DFT results

| compound | symmetry | method | result | experimental value |
|---|---|---|---|---|
| FeAu3F6 | P-31m, trigonal | r2SCAN+U | volume 16 Å³/atom | - |
| Zn3MnSe4 | P-43m, cubic | r2SCAN | volume 23 Å³/atom | - |
| Cs2SbCl6 | I41/amd, tetragonal | HSEsol | theoretical least direct gap 0.91 eV; density 3.48 g/cm³; energy above competing phases -11 meV/atom | - |
| Cs2K4AsP | P4/mmm, tetragonal | r2SCAN+rVV10 | volume 33 Å³/atom | - |
| Sr2Cu(SeO3)2Cl2 | P21/c, monoclinic | r2SCAN | volume 16 Å³/atom | - |
| BaPN2I | C2221, orthorhombic | r2SCAN+rVV10 | formation energy -1.1 eV/atom | - |
| CuCoSeCl | I212121, orthorhombic | r2SCAN | spin polarisation of a current along its best direction 0.0 %; largest altermagnetic splitting 0.00 eV; mean altermagnetic splitting 0.000 eV; lead of the best altermagnetic order over the best other -14.4 meV per magnetic atom | - |
| LiThF5 | P212121, orthorhombic | r2SCAN | magnetic moment 0.0 μB/atom | - |
| VNi6Al | P4/mmm, tetragonal | r2SCAN | formation energy -0.3 eV/atom | - |
| cesium cadmium triiodide | F222, orthorhombic | HSE06 | theoretical least direct gap 3.57 eV; density 3.94 g/cm³; energy above competing phases 44 meV/atom | - |
| Bi3Sb | R3m, rhombohedral | r2SCAN+rVV10 | volume 34 Å³/atom | - |
| Cd2F | P-3m1 | HSE06 | theoretical band gap 0.0 eV | - |
| pentavanadium trisilicide | I4/mcm, tetragonal | PBE | magnetic moment 0.0 μB/atom | - |
| Rb2C2O4(CO3) | P21, monoclinic | r2SCAN | volume 18 Å³/atom | - |
| TlInP2Se6 | P-1 | r2SCAN+rVV10 | theoretical band gap 1.8 eV | - |
| ZrTi2O6 | P42/mnm | PBE | density 4.57 g/cm³; energy above competing phases 60 meV/atom; cohesive energy 7.06 eV/atom | ZrTi2O6 (srilankite, Pbcn): density = 4.77 g/cm³ |
| KF2 | R-3m, rhombohedral | r2SCAN+rVV10 | density 2.72 g/cm³; energy above competing phases 59 meV/atom; cohesive energy 2.90 eV/atom | - |
| Be11SiB2C4 | P-4m2, tetragonal | diffusion Monte Carlo on cohesion (with LDA's fixed nodes, against r2SCAN+rVV10) | correction by diffusion Monte Carlo to the cohesive energy -0.42 eV per atom | - |
| L21 Ni2TaGa | - | r2SCAN | mismatch between the filled Ni d states and palladium's 0.48 eV | - |
| SrCdSn | P-62m, hexagonal | PBE | formation energy -0.5 eV/atom | - |
| Rb2ThBr6 | P21/c | r2SCAN+rVV10 | density 4.37 g/cm³; energy above competing phases -42 meV/atom; cohesive energy 3.90 eV/atom | - |
| Na2TlVSe4 | I-42m, tetragonal | r2SCAN+rVV10 | density 4.98 g/cm³; energy above competing phases 2 meV/atom; cohesive energy 3.47 eV/atom | - |
| sodium manganese dioxide | P21/c, monoclinic | r2SCAN | volume 11 Å³/atom | NaMnO2 (C2/m): volume = 10.70 Å³/atom (diffraction) |
| CaBe2AsP | P3m1, trigonal | diffusion Monte Carlo on cohesion (with LDA's fixed nodes) | cohesive energy by diffusion Monte Carlo 3.70 eV per atom | - |